Crystal & Space group & System & Functional & Mean atomic volume [Å3/atom] & expt. \\
\hline
6H-silicon carbide & - & (11-20) biaxial strain, ε = -2.4% & PET-OMat-S (machine-learned potential) & 10 & unstrained SiC (6-layer polytype, P63mc): volume 10.36 Å³/atom (diffraction) \\
AlBN2 & P-4m2, No. 115 & - & DFT-PBEsol & 8 & - \\
NiAs-type molybdenum mononitride & - & (11-20) biaxial strain, ε = +1.5% & PET-OMAD-S (machine-learned potential) & 10 & unstrained MoN (P63mc): volume 10.01 Å³/atom (diffraction) \\
B2 TiRh & Pm-3m, No. 221 & - & LAK & 15 & TiRh (P4/mmm): volume 14.60 Å³/atom (diffraction) \\